PBE+D3(BJ) gives ordered W₀.₇₅Mo₀.₂₅S₂ in No. 44 (+4.5% shear strain between [001] and [010]) a mean nearest-neighbor separation of 2.402 Å, a shortest S–neighbor distance in the first coordination shell of 2.397 Å and a first-shell S bond distance (max.) of 2.410 Å.

LDA predicts that Li2NbBiO6 in R3 has a V/N of 11 A^3/atom.

GW (G0W0 from PBEsol) predicts that ordered Mg₀.₂₅Zn₀.₇₅O in No. 156 has a theoretical minimum direct energy gap of 2.551 eV. Experiment gives Mg0.25Zn0.75O (alloy, wurtzite, P63mc) a band gap of 3.8 eV (film, 300 K, optical absorption).

PBE+U gives VO (vanadium monoxide) in No. 139 a maximum local spin moment of 2.507 μB.

rVV10 gives H₄FeNiO₄ in No. 10 a cell parameter a of 4.524 Å, a lattice parameter b of 3.235 Å, a lattice parameter c of 5.606 Å, a mass density of 3.696 g/cm^3, a mean nearest-neighbor separation of 1.206 Å and a conventional unit-cell parameter β of 90.14 °.

HSE06 gives ordered Si₀.₅Ge₀.₅ in No. 156 (+2% uniaxial strain along [0001]) a theoretical bandgap energy of 1.0 eV. Experiment gives Si0.5Ge0.5 (alloy, amorphous) an optical gap of 1.43 eV (film, hydrogenated a-Si,Ge:H, about 50 at.% Ge, magnetron sputtered, Tauc plot).

PW91 predicts that Co₉NbTa₂ in No. 160 has a density of states N(E) averaged over approximately EF ± 0.4 eV of 1.031 states/eV per atom.

PBEsol predicts that Al₄GaInN₆ in No. 8 (+1.6% biaxial strain in the (100) plane, other dimensions held) has a mean nearest-neighbor separation of 1.932 Å, a shortest In–neighbor distance in the first coordination shell of 2.113 Å and a first-shell In bond distance (max.) of 2.144 Å.